With r²SCAN, we obtain for LiGaSn2O6 (space group R3) a volume of 10.9 Å³/atom.
Calculations on PoCl (space group C2/m) (biaxial ε∥ = +1.5%, (001) plane) with r2SCAN+D3(BJ) yield a calculated band gap of 0.62 eV.
Calculations on HgP2 (space group Pna2_1) (uniaxial [001] strain of -1.5%) with optB88-vdW yield an energy relative to the unstrained cell of 0.925 meV/atom and a uniaxial stress, positive in tension of -0.835 GPa.
With r²SCAN, we obtain for HfTiGe2O8 (space group Cm) a formation energy of -2.61 eV/atom.
Calculations on NaSr2AcSe4 (space group P2/m) with GGA-PBEsol yield a volume of 29.7 Å³/atom.
As measured, AlCl3 (hexagonal) has a density of 2.44 g/cm³ (298 K, fused solid). Calculations on AlCl3 (space group R-3) with HSE06+D3 yield a lattice constant a of 5.944 Å, a lattice constant c of 18.08 Å, a density of 2.401 g/cm³, a mean distance to the nearest neighbour of 2.319 Å, a shortest distance from Cl to its first shell of neighbours of 2.319 Å and a longest distance from Cl to its first shell of neighbours of 2.319 Å.
Calculations on CsZnTlF4 (space group I4mm) (uniaxial [001] strain of +3%) with DFT-LDA yield an energy relative to the unstrained cell of 1.863 meV/atom and a uniaxial stress, positive in tension of 1.133 GPa.
With r²SCAN, we obtain for Ru3As2 (space group P-3m1) (in the unit cell of Ru3P2) a density of states within about 0.2 eV of the Fermi level of 0.459 states/eV per atom.
With r²SCAN, we obtain for SrCuSn (space group P4/nmm) a resistivity times mean free path, ρλ (along c) of 140.3 10⁻¹⁶ Ω m².
With SevenNet-0 (machine-learned potential), we obtain for SrVF6 (space group R-3m) (in the unit cell of BaVF6) a lowest optical phonon at the zone centre (negative if imaginary) of -74.97 cm⁻¹.
Calculations on L12 Fe3Ge with r²SCAN (remark: without LO-TO splitting) yield a highest zone-center phonon frequency of 300 cm-1.
Calculations on Mg4MoTeO10 (space group Amm2) with HSEsol yield a hole mass (harmonic mean over directions) of 1.925 m_e and a highest zone-centre vibration of the computed cell of 889.5 cm⁻¹.
Calculations on Ba3In4O9 (space group R3) with r²SCAN yield a lowest optical phonon at the zone centre (negative if imaginary) of 40.85 cm⁻¹, a mean electronic relative permittivity of 4.301, a long-wavelength refractive index (mean over directions) of 2.074 and a birefringence (extraordinary less ordinary index) of 0.042.
Experimentally, Zr3Co (Cmcm) has a volume of 19.83 Å³/atom (diffraction). With HSE03, we obtain for Zr3Co (space group Cmcm) a volume of 19.8 Å³/atom.
With GGA-PBEsol, we obtain for Ti5V (space group P-62m) a volume of 16.1 Å³/atom.
With r²SCAN, we obtain for NbGa (space group Cmcm) (biaxial ε∥ = -1.5%, (010) plane) (remark: doubtful: the average over energy may be far from the value at the Fermi level itself, and can even change the other way) a density of states within about 0.2 eV of the Fermi level of 0.241 states/eV per atom.